First-principles data

Calculations on Pb2ZrSnO6 [Amm2] with GGA-PBE yield a calculated band gap Eg of 2.33 eV. With r²SCAN, we obtain for cubic C₃NSc₄ [No. 221] a formation energy of -0.76 eV per atom. Calculations on tetragonal ordered Sc₀.₅In₀.₅N [No. 123] (uniaxial strain ε = -1% along [110]) with GGA-PBEsol yield a lowest Γ-point phonon frequency excluding acoustic modes (imaginary reported as negative) of 146.3 1/cm. With LDA, we obtain for hexagonal NbTe₄W [No. 187] (pressurized to 4 GPa) an electronic DOS in a window of about ±0.2 eV centered on the Fermi energy of 0.578 states/eV per atom. With GGA-PBEsol, we obtain for trigonal AuBiPdSn [No. 156] (constrained to the AuCuSnBi lattice) an electronic DOS in a window of about ±0.2 eV centered on the Fermi energy of 0.450 states/eV per atom, a Drude plasma energy ħω_p averaged over directions of 7.050 eV, an in-plane Drude plasma frequency of 7.559 eV, an unscreened plasma frequency along c of 5.902 eV, a product of resistivity and electron mean free path, averaged over directions of 9.789 10⁻¹⁶ Ω m² and a product of resistivity and electron mean free path in the ab plane of 8.591 10⁻¹⁶ Ω m². Calculations on tetragonal hafnium diselenide (HfSe₂) [No. 137] with MACE-MPA-0 (machine-learned potential) yield an atomic volume of 24.0 A^3/atom. With GGA-PBEsol, we obtain for monoclinic silicon dioxide (SiO₂) [No. 5] an atomic volume of 17.4 A^3/atom. In experiments on SiO2 (P3121), the volume is 12.58 Å³/atom (diffraction). With PET-MAD-S 1.6 (machine-learned potential), we obtain for monoclinic Ni₃Te₂ [No. 11] ((001) in-plane biaxial strain of +1%) a strain energy Es of 1.458 meV atom⁻¹ and a half-trace of the in-plane stress tensor (compression negative) of 1.311 GPa.